PbAl2O4 (P1): theory against experiment

### Volume
| source | value | notes |
|---|---|---|
| a learned potential, on a structure that the potential relaxed and DFT didn't, by a learned potential, on a structure that it relaxed and DFT didn't | 14.72 Å³/atom | calculated |
| lab | 14.14 Å³/atom | diffraction |